r2SCAN+rVV10 gives GeH4 (space group C2/c) a total-energy difference E − E_P212121 of 160.1 meV/atom. EAM (force field) gives Fe10CoPd (space group C2/m) (-2% [010] uniaxial strain) an energy relative to the unstrained structure of 1.683 meV/atom and a uniaxial stress (tension positive) of -2.235 GPa. DFT-HSE06 gives NaCaSbCl6 (space group P312) (remark: doubtful) a directionally averaged hole effective mass (harmonic mean) of 1.757 m₀. DFT-PBEsol predicts that ordered PdCoSi0.75Ge0.25 (space group I4mm) (at the lattice parameters of Pd4Pt4Si3Ge) has a C44 of -24.13 GPa and a largest local spin magnetic moment μ_spin of 0.188 μB. DFT-HSE06 predicts that K2SnBrI3 (space group I4mm) has a computed lowest direct band-gap energy E_dir of 1.321 eV. DFT (LDA) predicts that TiAl3-type Pd3In (space group I4/mmm) (-3% biaxial strain in the (001) plane) has a density of states N(E) averaged over approximately E_F ± 0.2 eV of 0.565 states/eV per atom and a Fermi-surface average of v_F of 5.205 10⁵ m/s. SevenNet-l3i5 (machine-learned potential) gives Cu2GeO3 (space group Cc) (remark: doubtful: it relaxed to a cell whose proportions differ from the given one's by over 8%; without LO-TO splitting) a highest-frequency Γ mode without LO–TO splitting of 710 cm⁻¹. PET-MAD-S 1.6 (machine-learned potential) predicts that SrAgAs (space group P63/mmc) has a volume per atom of 25 Å³/atom. Experimentally, SrAgAs (P63/mmc) has a volume of 24.55 Å³/atom (diffraction). DFT-HSE06 gives PbSb2O6 (space group Pmma) a computed lowest direct band-gap energy E_dir of 4.011 eV. MS1 gives MgZr3As (space group Pm-3m) a volume per atom of 25 Å³/atom. r2SCAN+rVV10 predicts that Zr4CoNiGe2Si2 (space group Cm) (remark: doubtful: it includes the strain energy of another functional's geometry) has a ΔH_f of -0.9 eV atom⁻¹. DFT-PBEsol gives ordered Hf0.5Zr0.5IrCoCd (space group P-4m2) (at the lattice parameters of HfZrIr2Co2In2) a bulk modulus K of 173 GPa. DFT-PBEsol predicts that ordered In0.5Ga0.5TaO4 (space group Cm) has a computed lowest direct band-gap energy E_dir of 4.368 eV. DFT-r2SCAN gives Co5Al4 (space group I4/mmm) a computed band gap of 0.0 eV. DFT-PBEsol gives Ag8Zr (space group I4/mmm) a lowest q = 0 optical phonon frequency ν_opt (minus sign if imaginary) of 87.12 cm⁻¹. DFT-r2SCAN gives NiAs-type NbS (space group P63/mmc) a density of states N(E) averaged over approximately E_F ± 0.2 eV of 0.658 states/eV per atom and a Fermi-surface average of v_F of 5.353 10⁵ m/s. DFT-r2SCAN predicts that Cs2CoF6 (space group Fm-3m) has a largest local spin magnetic moment μ_spin of 3.451 μB. DFT-r2SCAN predicts that CuAgSc2S3Te (space group Cm) has a computed lowest direct band-gap energy E_dir of 1.299 eV. DFT-PBEsol gives RuIn3 (space group P42/mnm) (+3% biaxial strain in the (110) plane) an energy relative to the unstrained structure of 20.40 meV/atom and a mean in-plane stress (negative in compression) of 4.778 GPa. DFT (LDA) predicts that Cr3Pd (space group Pm-3n) (remark: doubtful) has a density of states N(E) averaged over approximately E_F ± 0.2 eV of 1.400 states/eV per atom. DFT-PBEsol gives YbMnSb2 (space group P4/nmm) (↑↓↑↓ spin order) (remark: 4f moments left out) a density of states N(E) averaged over approximately E_F ± 0.4 eV of 0.703 states/eV per atom and a largest local spin magnetic moment μ_spin of 3.120 μB. As measured, YbMnSb2 (orthorhombic Pnma) has an ordered moment of 3.17 μB (single crystal, for Mn, single-crystal neutron diffraction). DFT-r2SCAN predicts that LiNbPt2 (space group P4/mmm) (-1% biaxial strain in the (001) plane) has a lattice constant a of 2.849 angstrom, a lattice parameter c of 7.074 angstrom, a calculated density of 14.17 g/cm^3, a mean nearest-neighbour distance of 2.631 angstrom, a d_min(Li–first shell) of 2.579 angstrom and a largest Li–ligand distance in the first coordination shell of 2.849 angstrom. vdW-DF-cx predicts that VPtS3Se (space group Pm) (remark: doubtful: it includes the strain energy of another functional's geometry) has a ΔH_f of -0.8 eV atom⁻¹. DFT-PBEsol gives MgVF6 (space group P4/mmm) (P4/mmm site ordering, fraction of unlike pairs = 33%) a volume per atom of 14 Å³/atom.